HSE06 run on Re3Ir (Pm-3m, No. 221) (remark: doubtful) finished: electronic DOS in a window of about ±0.2 eV centered on the Fermi energy = 0.502 states/eV per atom, average electron speed at the Fermi level = 7.747 10⁵ m/s
rVV10 run on C5H4N2O2 (P21/m, No. 11), pressure: 1 GPa finished: lowest zone-centre optic mode frequency (negative when imaginary) = 49.43 cm^-1
rigid-ion Morse (force field) run on rock-salt CaO (Fm-3m, No. 225), +2.4% uniaxial strain parallel to [110] finished: average volume per atom = 13.7 Å³/atom; vs experiment: unstrained CaO (Fm-3m): volume 13.92 Å³/atom (298 K, diffraction)
r2SCAN run on Ga5CoY (P4/mmm, No. 123) finished: average volume per atom = 16.9 Å³/atom
r2SCAN run on BeNi2Si (P4/mmm) (remark: without LO-TO splitting) finished: top zone-centre optical mode = 462 cm^-1
EAM (force field) run on Zr2PdCu (P4/mmm) (remark: doubtful: it relaxed to a cell whose proportions differ from the given one's by over 8%) finished: average volume per atom = 18.0 Å³/atom
PBEsol run on PbBa2Br3I3 (P3, No. 143) finished: enthalpy of formation = -1.79 eV atom⁻¹
LDA run on L12 Ru3Nb (Pm-3m, No. 221) (remark: doubtful: it includes the strain energy of another functional's geometry) finished: enthalpy of formation = -0.12 eV atom⁻¹